Simulation summary

Formula	Space group	Case	Theory	Result	experiment
tetragonal Ti4V2C3N3	P4mm, #99	neutral vanadium vacancy (next to 5 C and 1 N), 48-atom cell, μ_i = μ_i(pure element)	PBEsol	defect formation enthalpy ΔH_f 5.34 eV	-
C40 niobium disilicide	P6222, #180	(0001) surface, t_film = 13.1 Å	r2SCAN	work function 4.04 eV	NbSi2 (P6222): work function = 4.19 eV (298 K)
trigonal RbAg3Se2	P-3m1, #164	-	PBEsol	volume 29.8 Å³/atom	RbAg3Se2 (C2/m): volume = 24.75 Å³/atom (diffraction)
tetragonal LaPtGe3	I4mm, #107	(100) surface, t_film = 4.5 Å	SevenNet-l3i5 (machine-learned potential)	specific surface energy 0.62 J/m2	-